Calculated properties

When CsCl-type PdIn is calculated with PET-MAD-S 1.6 (machine-learned potential), the volume is 17.6 Å³/atom.
Experimentally, Li2AgAl (F-43m) has a volume of 16.00 Å³/atom (diffraction). When the Li-Ag-Al compound Li2AgAl (space group F-43m) is calculated with PBE, the volume is 15.7 Å³/atom.
When Hf3 O8 Si1 (space group Immm) is calculated with PBEsol, the volume is 11.2 Å³/atom.
We ran PBE on La3AlC (space group Pm-3m) (-1.5% biaxial strain in the (001) plane) and found that its volume is 27.6 Å³/atom.
We ran GFN1-xTB (tight binding) on C1 N4 Ti5 (space group I4/m) and found that its volume is 9.3 Å³/atom.
When In2GaAlSb4 (space group Cm) is calculated with r²SCAN, the volume is 32.1 Å³/atom.
We ran PET-OMat-S (machine-learned potential) on Ba1 S1 Sb2 Ti2 (space group P4/mmm) and found that its volume is 24.8 Å³/atom.
We ran PBEsol on rock salt CsBr (at 3 GPa) and found that its volume is 39.7 Å³/atom.
We ran PET-OMat-S (machine-learned potential) on ordered Sn0.25Si0.75O2 (space group R3m) and found that its volume is 19.8 Å³/atom.
We ran PET-OMat-S (machine-learned potential) on SrSn2Si2 (space group P-3m1) and found that its volume is 27.1 Å³/atom.
We ran rigid-ion Morse (force field) on BaSrTi2O6 (space group Pm) (at 3 GPa) (remark: doubtful) and found that its volume is 12.2 Å³/atom.
We ran r²SCAN on C1 Hf1 N1 Nb1 (space group R3m) and found that its volume is 11.5 Å³/atom.
When Bi1 Sb1 Se1 Te2 (space group Cm) (-3% biaxial strain in the (001) plane) is calculated with PBE+D3(BJ), the volume is 30.1 Å³/atom.
We ran r²SCAN on the lanthanum palladium antimonide LaPd2Sb2 (space group P4/nmm) and found that its volume is 23.0 Å³/atom.
When Bi2 O1 Si2 (space group I4/mmm) (at 1 GPa) is calculated with PBE, the volume is 29.9 Å³/atom.
When ordered Sn1.5Ge0.5C (space group P63mc) is calculated with PET-OMat-S (machine-learned potential), the volume is 20.3 Å³/atom.